Calculated properties

TaMoC2 [P-6m2, hexagonal] by DFT-PBEsol → DOS within ~0.2 eV of EF 0.513 states/eV per atom, mean Fermi velocity ⟨vF⟩ 3.658 10⁵ m/s, G_Hill 190.2 GPa, aggregate Young's modulus Y (VRH) 480.3 GPa, c11 559.0 GPa, c12 228.2 GPa
WS2 [P63/mmc, hexagonal], 2D sheet, 1 monolayer by DFT (LDA) (remark: doubtful: it includes the strain energy of another functional's geometry) → ΔHf -1.0 eV/atom
ZrTiSi4 [C2/m], (110) surface, 7.0 Å film by DFT-PBEsol → γ_surf 2.1 J m-2
fluorite-type PtSn2 by PET-OMAD-S (machine-learned potential) → volume 22 Å^3/atom [experimental value: volume 22.19 Å³/atom (diffraction)]
Sc3Al2N5 [I4/mmm, tetragonal], (1 1 0) facet, 6.5 Å thick film by DFT-PBE → calculated lowest direct band-gap energy E_dir 1.044 eV
wurtzite MgO [P63mc], (10-10) surface, 11.4 Å film by DFT-PBEsol → ionization potential 5.5 eV [experimental value: MgO (Fm-3m): ionisation energy 6.7 eV (MIES)]
Ta2VN3 [P-62m, hexagonal], (10-11) facet, 4.8 Å thick film by DFT-PBE (remark: doubtful: it includes the strain energy of another functional's geometry) → γ_surf 2.3 J m-2
Mg8SiGe3 [Pm-3m, cubic] by DFT-PBE → volume 22 Å^3/atom
CdHgSe2 [Pmn21, orthorhombic], Al_Hg center, 12.5% Al substitution by DFT-PBEsol → calculated gap between the highest occupied and lowest unoccupied levels 0.000 eV
HfPtSSe3 [Pm, monoclinic], V_Hf^{0} center, supercell size: 24 atoms by PBE+D3(BJ) → average outward displacement of the defect's nearest neighbors -0.131 angstrom, max. displacement of host atoms 0.296 angstrom
In4AlP2As3 [I-4m2] by DFT-PBEsol (remark: without LO-TO splitting) → highest optical phonon frequency at Γ 351 cm-1
FeCoNi4B6 [Cm, monoclinic] by DFT-PBEsol → calculated bandgap 0.0 eV